Simulation summary

With DFT-HSE06, we obtain for HgZnSn2Sb4 (mercury zinc tin antimonide) (I-4, tetragonal) (at p = 4.5 GPa) a volume of 30.6 Å³/atom. With DFT-PBEsol, we obtain for cubic NaTaO3 (Pm-3m) a volume of 12.3 Å³/atom. When it is measured, the volume is 12.15 Å³/atom (diffraction). Calculations on NbPt intermetallic (P4/mmm, tetragonal) (in the unit cell of NbRh) with PET-OMat-S (machine-learned potential) (remark: without LO-TO splitting) yield a top optical phonon of 211 cm-1. Calculations on WV2S2Se4 (Cm) with DFT (LDA) yield a density of states within about 0.2 eV of the Fermi level of 0.634 states/eV per atom and a largest spin moment on one atom of 0.000 μB. Calculations on CaLaS2F (P4/nmm) with HISS+SOC yield a mean electron mass of 0.43 m_e. With DFT-PBEsol, we obtain for Ru2CuAl3 intermetallic (Cmmm, orthorhombic) an energy of formation of -0.59 eV/atom. Calculations on HfWSi (Pnma) with PET-OMat-S (machine-learned potential) yield an energy of formation of -0.61 eV/atom. With DFT-r2SCAN, we obtain for hexagonal diamond silicon (P63/mmc, hexagonal) (-1% [0001] uniaxial strain) an energy relative to the unstrained cell of 1.390 meV/atom and a uniaxial stress, positive in tension of -2.224 GPa. With SG4, we obtain for BaGa4Al3 intermetallic (P4/mmm, tetragonal) a volume of 21.0 Å³/atom. With DFT-PBEsol, we obtain for EuMn2Sb2 (P3m1) (remark: without LO-TO splitting) a top optical phonon of 231 cm-1. With DFT-r2SCAN, we obtain for NiAuIn intermetallic (Imma, orthorhombic) (+3% axial strain along [010] at fixed cross-section) a mean distance to the nearest neighbour of 2.659 Å, a shortest distance from Ni to its first shell of neighbours of 2.659 Å and a longest distance from Ni to its first shell of neighbours of 2.765 Å. With DFT-r2SCAN, we obtain for RbSrBiBr6 (P312) a volume of 41.8 Å³/atom. Calculations on Mg2BeHg3Se3Te3 (Cm, monoclinic) with DFT-HSE06 yield a calculated smallest direct gap of 0.959 eV. Calculations on wurtzite magnesium telluride (P63mc, hexagonal) (sheared by +1.5% between the [11-20] and [0001] axes) with HSE06+BSE yield a refractive index at 589 nm with excitons of 2.741. Calculations on In2SnSe5 (indium tin selenide) (P1, triclinic) with DFT-PBEsol yield an energy of formation of -0.35 eV/atom. With DFT-HSE06, we obtain for PdAu2 intermetallic (C2/m, monoclinic) a calculated band gap of 0.00 eV. With r2SCAN+D3(BJ)-ATM+SOC, we obtain for Au5Sn intermetallic (R32, rhombohedral) (-0.75% [0001] uniaxial strain) a volume of 18.0 Å³/atom. In the lab, unstrained Au5Sn (R32) shows a volume of 17.88 Å³/atom (diffraction). Calculations on Ga4PAsSb2 (Pmm2) (-0.75% uniaxial strain along [010]) with vdW-DF3-opt2 (remark: without LO-TO splitting) yield a top optical phonon of 315 cm-1. With DFT-r2SCAN, we obtain for Ti4IrPt3Ge4 (P-43m) a bulk modulus of 169 GPa. With r2SCAN+SOC, we obtain for B20 PtAl (P213) (+1.5% shear strain between [110] and [001]) a density of states within about 0.2 eV of the Fermi level of 0.190 states/eV per atom, an energy relative to the unstrained cell of 0.827 meV/atom and a shear stress of 1.214 GPa. Calculations on MoN2F4 (P-1, triclinic) with vdW-DF2 yield a volume of 16.6 Å³/atom. With MACE-MPA-0 (machine-learned potential), we obtain for LaGa3Al (I4mm) an energy of formation of -0.48 eV/atom. With DFT-r2SCAN, we obtain for Ga3Al2P4As (R3m) a lowest optical phonon at the zone centre (negative if imaginary) of 59.17 cm⁻¹, a mean lattice thermal conductivity at 300 K of 47.84 W/(m K), a lattice thermal conductivity across the c axis at 300 K of 55.24 W/(m K), a lattice thermal conductivity along the c axis at 300 K of 33.04 W/(m K) and a mean lattice thermal conductivity at 300 K with a single isotope of each element of 49.22 W/(m K). Calculations on Ba3PtO4 (barium platinum oxide) (I4/mmm, tetragonal) (under biaxial strain of -0.5% in the (001) plane) with DFT-HSE06 yield a calculated band gap of 2.91 eV. With DFT-HSE06, we obtain for B1 lead telluride (+3.6% [111] uniaxial strain) a calculated band gap of 0.85 eV. In the lab, unstrained PbTe (Fm-3m) shows a band gap of 0.32 eV (direct). With DFT (LDA), we obtain for NbGa intermetallic (Cmcm, orthorhombic) (under biaxial strain of -0.5% in the (010) plane) (remark: doubtful: the average over energy may be far from the value at the Fermi level itself, and can even change the other way) a density of states within about 0.2 eV of the Fermi level of 0.258 states/eV per atom. With DFT-r2SCAN, we obtain for LaYPt2 (Amm2) (-0.8% biaxial strain in the (001) plane) a lowest optical phonon at the zone centre (negative if imaginary) of 66.75 cm⁻¹. Calculations on Na2BrCl (P4/mmm, tetragonal) (1/1 superlattice) with DFT-HSE06 yield a calculated band gap of 5.83 eV. Calculations on rhombohedral arsenic (-3% axial strain along [11-20] at fixed cross-section) with LDA (VWN) yield a density of states within about 0.2 eV of the Fermi level of 0.134 states/eV per atom. With GW (G0W0 from r2SCAN), we obtain for barium disilicide (P4332, cubic) (+1.5% axial strain along [001] at fixed cross-section) (remark: doubtful) a calculated smallest direct gap of 0.338 eV. Experiment gives BaSi2 (Pnma) a smallest direct gap of 1.39 eV (film, 500 nm, 295 K, direct absorption edge from photocurrent spectrum). Calculations on BaTiAs2O8 (P-3, trigonal) with DFT-r2SCAN (remark: doubtful) yield a mean electron mass of 2.50 m_e. Calculations on potassium metagallate (P63/mmc, hexagonal) with r2SCAN+D3(BJ)-ATM (remark: without LO-TO splitting) yield a top optical phonon of 608 cm-1.